Q: What does r²SCAN give for YZn12 (space group I4/mmm)?
A: The atomic volume is 15.1 Å³/atom.
In the lab, YZn12 (I4/mmm) shows a volume of 15.73 Å³/atom (diffraction).

Task: estimate the rev-vdW-DF2 result for CaTe (space group P63/mmc).
Answer: calculated direct band gap 1.87 eV

Q: What does r²SCAN give for a neutral O vacancy in SrLaCuTiO6 (space group P2/c) (O-rich)?
A: The formation energy is 0.47 eV.

Task: estimate the r²SCAN result for the (10-12) hexagonal Ta3AlN4 surface (space group P63/mmc, No. 194).
Answer: γ_surf 3.09 J m⁻²

Q: What does r²SCAN give for trigonal Nb2MgCO2 (space group P-3m1, No. 164)?
A: The B0 is 215 GPa.

Task: estimate the r²SCAN result for CaYZn17 (space group R3m).
Answer: formation energy from the elements -0.24 eV per atom

Q: What does HSE06 give for trigonal Bi2RaO6 (space group P-31m, No. 162)?
A: The calculated bandgap is 2.78 eV.

Q: What does r²SCAN give for tetragonal NiLa2BaO5 (space group I4/mcm, No. 140)?
A: The modulus of rigidity (G) is 46 GPa and the Young's modulus (Y) is 123 GPa.

Task: estimate the HSE06 result for trigonal WLu2O6 (space group P321, No. 150).
Answer: calculated bandgap 4.56 eV

Task: estimate the PBEsol result for orthorhombic PtVB3 (space group Cmcm, No. 63).
Answer: formation energy from the elements -0.40 eV per atom

Q: What does r2SCAN+D4 give for orthorhombic MoRhTe4 (space group Pmn21, No. 31)?
A: The formation energy from the elements is -0.31 eV per atom.

Q: What does r²SCAN give for K2O2 (space group P-62m)?
A: The mass density is 2.56 g cm⁻³, the E_compound − E_competing phases is 26 meV atom⁻¹ and the crystal binding energy relative to isolated atoms is 3.00 eV per atom.
When K2O2 (Cmce) is measured, the density is 2.4 g/cm³.

Task: estimate the r2SCAN+rVV10 result for monoclinic Cd3I5 (space group C2/m, No. 12).
Answer: B0 16 GPa

Task: estimate the r²SCAN result for cubic NaK3O (space group Pm-3m, No. 221).
Answer: atomic volume 34.2 Å³/atom

Task: estimate the r²SCAN result for cubic Al3Zr3N (space group Fd-3m, No. 227).
Answer: formation energy from the elements -0.94 eV per atom

Q: What does r²SCAN give for RhIrP (space group P4/nmm)?
A: The modulus of rigidity (G) is 98 GPa and the Young's modulus (Y) is 262 GPa.